First-principles data

According to HSE06@PBE, Pb2ZnF6 (space group Immm) has a calculated energy gap of 5.3 eV.
According to GGA-PBE, NbRuB (space group P-62m, No. 189) (+1.5% uniaxial strain along [11-20]) has a calculated energy gap of 0.0 eV. Measurements on unstrained NbRuB (Pmma) find a band gap of 0 eV (a metal, no gap).
According to PBE+D3(BJ), NaCu7O4 (space group C2/m, No. 12) has a calculated energy gap of 0.8 eV.
According to HSE06@PBE, SnSiO4 (space group C2221) (+1.6% uniaxial strain along [100]) has a calculated energy gap of 4.7 eV.